Q: What does HSE06@PBE give for 2H-SnS2?
A: The computed direct band gap is 2.592 eV.
When it is measured, the smallest direct gap is 2.88 eV (CdI2 type, single crystal, forbidden direct transitions, optical absorption).

Q: What does hybrid DFT (HSE06) give for CuPt-ordered GaAlAs2 [R3m]?
A: The computed direct band gap is 1.762 eV.

Task: estimate the BLYP result for Ge2ZrTiO6 [Fm-3m, cubic].
Answer: computed direct band gap 1.530 eV

Q: What does DFT (PBEsol) give for CaIrO3-type Ga2O3?
A: The computed direct band gap is 1.488 eV.
When Ga2O3 (β, C2/m) is measured, the smallest direct gap is 4.9 eV (ARPES).

Task: estimate the hybrid DFT (HSE06) result for a two-dimensional crystal of ordered ZrSe1.5Te0.5.
Answer: computed direct band gap 0.926 eV

Q: What does PBE+U give for La2Mn2O3Se2 [I4/mmm, tetragonal] (-3% uniaxial strain along [100])?
A: The computed direct band gap is 2.127 eV.

Q: What does hybrid DFT (HSE06) give for W2MoSi6 [C222, orthorhombic] (-2.4% biaxial strain in the (100) plane)?
A: The computed direct band gap is 1.039 eV.

Task: estimate the DFT (PBE) result for Ba2ZrPbO6 [P4/mmm, tetragonal].
Answer: computed direct band gap 0.871 eV

Task: estimate the DFT (r2SCAN) result for h-BN (-0.8% uniaxial strain along [1-100]) (remark: doubtful: the cell may not be fully relaxed).
Answer: computed direct band gap 4.180 eV
In the lab, BN (hexagonal layered, P63/mmc) shows a smallest direct gap of 6.36 eV (film, 300 K, photocurrent excitation spectroscopy).

Q: What does hybrid DFT (HSE06) give for hexagonal LaCl3 (-2.4% biaxial strain in the (0001) plane, other dimensions held)?
A: The computed direct band gap is 5.740 eV.
In the lab, unstrained LaCl3 (P63/m) shows an optical gap of 6.53 eV (10 K, luminescence excitation spectrum).

Q: What does HSE06@PBE give for MgCdZn2O4 [Amm2, orthorhombic] (+2.4% biaxial strain in the (001) plane, other dimensions held)?
A: The computed direct band gap is 2.194 eV.

Q: What does PBE+D3(BJ) give for BiSeI [Pnma]?
A: The computed direct band gap is 1.475 eV.
In the lab, BiSeI (Pnma) shows a smallest direct gap of 1.39 eV (film, room-temperature photoluminescence peak).

Task: estimate the HSE06@PBE result for spinel MgGa2O4 [Fd-3m].
Answer: computed direct band gap 4.699 eV

Task: estimate the DFT (PBEsol) result for ordered NaCl0.5Br0.5 [R-3m, rhombohedral] (+2% biaxial strain in the (10-10) plane).
Answer: computed direct band gap 3.880 eV

Task: estimate the GW (G0W0 from LDA) result for CsPbI3 [Pm-3m, cubic].
Answer: computed direct band gap 1.937 eV

Q: What does GLLB-SC give for ferroelectric orthorhombic ZrO2?
A: The computed direct band gap is 7.164 eV.
As measured, ZrO2 (monoclinic, P21/c) has a smallest direct gap of 5.3 eV (electron energy loss spectroscopy).

Task: estimate the DFT (PBE) result for Mg6ZnS7 [R-3m] (-1.5% biaxial strain in the (0001) plane).
Answer: computed direct band gap 2.242 eV

Q: What does GLLB-SC give for PbZnS2 [R3m, rhombohedral]?
A: The computed direct band gap is 2.690 eV.

Q: What does DFT (PBEsol) give for MgCd2ZnO4 [Pm, monoclinic]?
A: The computed direct band gap is 0.489 eV.

Q: What does HSEsol give for NaBiS2 [R-3m, rhombohedral] (+2.25% biaxial strain in the (0001) plane)?
A: The computed direct band gap is 2.074 eV.
Experiment gives NaBiS2 (alloy, Fm-3m) a band gap of 1.4 eV (nanostructure, optical absorption).

Q: What does HSE06@PBE give for a sheet of Re3Te2Se2Br (+1.5% biaxial strain in its plane)?
A: The computed direct band gap is 1.833 eV.

Task: estimate the hybrid DFT (HSE06) result for ST12 Ge.
Answer: computed direct band gap 0.770 eV

Task: estimate the GW (G0W0 from PBE) result for cubic BaF2.
Answer: computed direct band gap 9.604 eV
Experimentally, it has a smallest direct gap of 11.0 eV (fluorite, single crystal, Γ15-Γ1 interband transition, above exciton peak, reflection spectra).

Q: What does DFT (PBEsol) give for Ba3HfTi2O9 [Pmm2, orthorhombic]?
A: The computed direct band gap is 2.486 eV.